{"formula": "monoclinic benzene (C6H6)", "sg": "P21/c", "case": "-1.5% biaxial strain in the (001) plane", "xc": "mTASK", "remark": "doubtful", "hole mass (harmonic mean over directions) [m_e]": 3.045}
{"formula": "BaPbHgO2Cl2", "sg": "Cm, no. 8", "xc": "r2SCAN", "shear modulus (Hill average) [GPa]": 14.65, "Young's modulus (Hill average) [GPa]": 38.70, "Poisson's ratio (Hill average)": 0.321, "longitudinal speed of sound in a polycrystal [km/s]": 2.920, "transverse speed of sound in a polycrystal [km/s]": 1.500}
{"formula": "CoCu6", "sg": "C2/m, no. 12", "xc": "PBEsol", "net magnetic moment [μB/atom]": 0.20}
{"formula": "YNiSi", "sg": "I41md, no. 109", "xc": "PBEsol", "calculated band gap [eV]": 0.00}
{"formula": "NbNiNO", "sg": "P4/nmm, no. 129", "xc": "BEEF-vdW", "formation energy [eV/atom]": -0.68}
{"formula": "Hg7S2Te5", "sg": "R3m, no. 160", "xc": "MACE-MPA-0 (machine-learned potential)", "formation energy [eV/atom]": -0.15}
{"formula": "C18H12N2O2", "sg": "C2, no. 5", "xc": "SCC-DFTB+LJ (tight binding)", "calculated smallest direct gap [eV]": 3.270}
{"formula": "Ru2FeAl", "sg": "Fm-3m", "case": "+0.8% biaxial strain in the (110) plane", "xc": "PBEsol", "remark": "not the ground state", "orbital moment of the most magnetic element [μB]": 0.077, "energy relative to the unstrained cell [meV/atom]": 2.274, "mean in-plane stress, positive in tension [GPa]": 3.626}
{"formula": "Pb2ScBiO6", "sg": "R-3, no. 148", "case": "[0001] axis strained uniaxially by -0.75%", "xc": "HSE06", "mean electron effective mass [m_e]": 0.53}
{"formula": "CaZnCdSO6", "sg": "R3", "xc": "B3PW91", "remark": "doubtful: the cells may differ in a second way, such as a distortion that only some of them made, so their differences needn't come from the stated change", "calculated band gap [eV]": 4.17}
{"formula": "antiperovskite Ba3SnO", "case": "[001] axis strained uniaxially by +1.5%", "xc": "r2SCAN", "density [g/cm³]": 5.516, "mean distance to the nearest neighbour [Å]": 2.959, "shortest distance from Ba to its first shell of neighbours [Å]": 2.724, "longest distance from Ba to its first shell of neighbours [Å]": 2.773, "mean transverse strain [%]": -0.329}
{"formula": "NaAc2RuSe6", "sg": "Fm-3m, no. 225", "xc": "PBEsol", "remark": "not the ground state; doubtful", "density of states within about 0.2 eV of the Fermi level [states/eV per atom]": 1.034, "spin polarisation near the Fermi level [%]": 13.11}
{"formula": "LiCa5Hg5Sn", "sg": "Imm2, no. 44", "xc": "r2SCAN+D3(BJ)-ATM", "density of states within about 0.4 eV of the Fermi level [states/eV per atom]": 0.474}
{"formula": "cotunnite-type CaH2", "sg": "Pnma", "xc": "r2SCAN", "volume [Å³/atom]": 11.8, "measured": "volume 12.23 Å³/atom (293 K, diffraction)"}
{"formula": "C6H4Br2O2S", "sg": "Pc, no. 7", "case": "(001) plane strained biaxially by +2%", "xc": "HSE06+D3(BJ)", "mean electron effective mass [m_e]": 0.95}
{"formula": "LaHg2Al", "sg": "Fm-3m, no. 225", "xc": "r2SCAN", "shear modulus (Hill average) [GPa]": 2.84, "Young's modulus (Hill average) [GPa]": 8.41, "elastic constant C11 [GPa]": 76.74, "elastic constant C12 [GPa]": 58.50, "elastic constant C44 [GPa]": 0.95, "Poisson's ratio (Hill average)": 0.478}